With r2SCAN+rVV10, we obtain for the (1 0 0) face of Sr₂AlBiO₆ in I4/m (8.3 Å thin film) an electron affinity of 5.51 eV.
Calculations on the (0001) face of Co₂Se₃ in R3̄c (7.7 Å thin film) with PBEsol+DMFT yield a calculated band gap Eg of 0.00 eV.
Calculations on the Ga_{Pt} defect in PtSSe in P3̄m1 (1 out of 8) with r2SCAN+D3(BJ) yield a density of electronic states g(E) within roughly 0.4 eV on either side of the Fermi level of 0.191 states/eV per atom.
With PET-OMAD-S (machine-learned potential), we obtain for the v_{Sb}[0] defect (site 2 of 2) in Sc₄AsSb₂Bi in P2/m (32-atom simulation cell, with respect to the elemental phases) a ΔEf of 3.05 eV.
With PBEsol, we obtain for a neutral In vacancy in Au2InGa2 in P63/mmc (30-atom cell, from the pure elements) a ΔEf of 1.76 eV.
With HSE06, we obtain for the (101̄0) face of NiCuSn₆ in R3̄ (8.9 Å thin film) (remark: doubtful: the cells may differ in a second way, such as a distortion that only some of them made, so their differences needn't come from the stated change) an electron work function of 4.15 eV.
With vdW-DF3-opt2, we obtain for Y₃PdIn₂Al₃ in P6̄2m a density of electronic states g(E) within roughly 0.2 eV on either side of the Fermi level of 0.319 states/eV per atom.
With MACE-MPA-0 (machine-learned potential), we obtain for a neutral S-on-Cu antisite in CsCuS in Cmcm (36-atom cell, from the pure elements) a ΔEf of 0.60 eV.
With r²SCAN, we obtain for the (112̄0) face of LaFe₂Si in R3m (3.9 Å thin film) a calculated band gap Eg of 0.00 eV.
With r²SCAN, we obtain for the v_{Re}[0] defect in ReSSe in I4̄m2 (24-atom simulation cell) a mean outward relaxation of the nearest neighbours around the defect of -0.008 angstrom and a maximum displacement of a host atom from its unrelaxed position of 0.226 angstrom.
Calculations on the Ge_{Si}[0] defect in ordered LaRuGe₀.₅Si₀.₅ in P4mm (24-atom simulation cell, with respect to the elemental phases) with PET-OMAD-S (machine-learned potential) yield a ΔEf of 0.32 eV.
With r²SCAN, we obtain for ordered YGa₂Sc₀.₅Al₀.₅N₄ in Amm2 a median photon energy hν for optical transitions of 6.450 eV and an alloy formation enthalpy from the Pmm2 parent compounds YGa₂AlN₄ and YGa₂ScN₄ of 5.797 meV per atom.
With HSE06, we obtain for Nb substituting for Ta (next to 5 As, 3 P and 3 Ta) in Ta3MoAs4P4 in Cm (1 in 9) a substitution energy of -0.14 eV.
With HSE06, we obtain for the v_{Pt}[0] defect in MnFe₂Pt₂Ni₅ in C2/m (30-atom simulation cell, with respect to the elemental phases) (remark: doubtful: it includes the strain energy of another functional's geometry) a ΔEf of 1.94 eV.
Calculations on the (1 1 0) face of Y₂RuNi in Fm3̄m (9.5 Å thin film) with HSEsol yield a calculated band gap Eg of 0.00 eV.
Calculations on the (0 0 1) face of YIrGa in Pnma (11.5 Å thin film) with PBEsol yield a density of electronic states g(E) within roughly 0.2 eV on either side of the Fermi level of 0.653 states/eV per atom.
With r2SCAN+D3(BJ)-ATM, we obtain for the (0 1 0) face of ScNbO₄ in C2/c (5.2 Å thin film) (remark: doubtful: the cells may differ in a second way, such as a distortion that only some of them made, so their differences needn't come from the stated change) a calculated minimum direct band gap of 4.100 eV. In experiments on bulk ScNbO4 (monoclinic wolframite-type, P2/c), the band gap is 4.8 eV (powder, UV-vis diffuse reflectance).
Calculations on the (0 1 0) face of TiCoNi₄Al₄ in Cm (4.1 Å thin film) with EAM (force field) yield an E_surf of 1.23 J m⁻².
Calculations on HfNbSn in I4/mmm with r2SCAN+rVV10 yield a density of electronic states g(E) within roughly 0.2 eV on either side of the Fermi level of 0.448 states/eV per atom.
Calculations on a neutral Sc vacancy (12-fold site) in Sc2Pd2Ge3 in P21/m (28-atom cell, from the pure elements) with PBEsol yield a ΔEf of 3.14 eV.
Calculations on B substituting for Zn in ZnN₆ in P1, #1 (on 1 of 4 sublattice sites) with HSE06 yield a calculated largest gap near EF of 2.779 eV, a calculated energy separation between the highest filled and lowest empty states of 2.779 eV, a net spin magnetic moment per cell of 1 Bohr magnetons and a maximum spin magnetic moment on a single atom of 0.274 Bohr magnetons.
With SevenNet-0 (machine-learned potential), we obtain for the (100) surface of BaAg2BSe4 in I-42m (6.8 Å film) an E_surf of 0.23 J m⁻².
With HSE12, we obtain for the (112̄0) face of ordered InP₀.₇₅As₀.₂₅ in R3m (8.4 Å thin film) a calculated band gap Eg of 2.05 eV.
With optB88-vdW, we obtain for MoSi3C4 in Pmm2 a density of electronic states g(E) within roughly 0.4 eV on either side of the Fermi level of 0.301 states/eV per atom.
With r²SCAN, we obtain for the Ca_{La} defect in LaYbS₃ in Cmcm (1 out of 6) (remark: doubtful) a density of electronic states g(E) within roughly 0.4 eV on either side of the Fermi level of 2.731 states/eV per atom.
With HSE06, we obtain for a neutral vanadium-on-Hf antisite (site 1 of 2) in Hf₄VC₅ in I4/mmm (50-atom simulation cell, with respect to the elemental phases) (remark: doubtful: it includes the strain energy of another functional's geometry) a ΔEf of 0.97 eV.
With r²SCAN, we obtain for a (110) slab of ordered Ta₀.₅Nb₀.₅W₀.₅Mo₀.₅ (ca. 9 Å thick, outermost molybdenum exchanged for copper) a density of electronic states g(E) within roughly 0.2 eV on either side of the Fermi level of 0.775 states/eV per atom.
Calculations on the Ti_{In}[0] defect in Ti₃In in Pm3̄n (32-atom supercell, In-rich conditions) with HSE06 (remark: doubtful: it includes the strain energy of another functional's geometry) yield a ΔEf of 0.77 eV.
Calculations on the (0001) face of Mg₂In₇ in P3̄1m (14.4 Å thin film) with PET-OMat-S (machine-learned potential) yield an E_surf of 0.42 J m⁻².
Calculations on the (1 1 0) face of YIrGe in Pnma (7.2 Å thin film) with HSE06 yield a calculated band gap Eg of 0.00 eV.
Calculations on ordered Hf₀.₂₅Zr₀.₇₅RuCo₄ in P4̄3m with PBEsol yield a density of electronic states g(E) within roughly 0.4 eV on either side of the Fermi level of 1.296 states/eV per atom, a spin polarisation in the vicinity of the Fermi level of -46.08 %, a maximum spin magnetic moment on a single atom of 1.443 Bohr magnetons and an alloy formation enthalpy from the F4̄3m parent compounds ZrRuCo₄ and HfRuCo₄ of -0.055 meV per atom.
Calculations on La₂Ni₃ZnSi₄ in P4̄m2 with BEEF-vdW yield a density of electronic states g(E) within roughly 0.4 eV on either side of the Fermi level of 0.450 states/eV per atom.